DFT results

compound & symmetry & case & experimental value & method & theoretical energy band gap [eV] \\
\hline
AlInHf$_{4}$C$_{2}$ & P$\bar{6}$m2, hexagonal & - & - & DFT-PBEsol & 0.00 \\
Sn$_{4}$Cu$_{3}$Au$_{4}$Pd & C2/m, monoclinic & +1.6% [010] uniaxial strain, lateral dimensions fixed & - & DFT-PBE & 0.00 \\
hexagonal caesium magnesium chloride & - & (0001)-plane biaxial strain: +1% & unstrained CsMgCl3 (P63/mmc): band gap 8.5 eV & r2SCAN+D4 & 5.82 \\
SnGe$_{3}$Se$_{4}$ & Pm, monoclinic & - & - & DFT-HSE06 & 1.09 \\
zinc telluride & F$\bar{4}$3m, cubic & (001)-plane biaxial strain: +3% & unstrained ZnTe (cubic, F-43m): band gap 2.26 eV (300 K) & GW (G0W0 from PBEsol) & 1.93 \\
ZrNb2H4 & I41/a & - & - & DFT-PBEsol & 0.00 \\
Ga2Al2SbAs3 & Amm2 & +0.75% uniaxial strain along [010] & - & DFT-HSE06 & 1.16 \\
PtHfS$_{4}$ & - & isolated sheet, ε$_{biax}$ = +1% in plane & - & RPBE & 1.03 \\
InAgO & P-42m & - & - & PBE+D3(BJ) & 0.00 \\
Hf2Zn & I4/mmm & - & - & DFT-PBEsol & 0.00 \\
TiAl$_{2}$SrO$_{6}$ & R32, rhombohedral & under 6 GPa & - & GLLB-SC & 3.48 \\
monoclinic hafnium(IV) oxide & P2$_{1}$/c, monoclinic & (001)-plane biaxial strain: -0.75% & unstrained HfO2 (monoclinic, P21/c): band gap 5.7 eV & DFT-PBEsol & 3.97 \\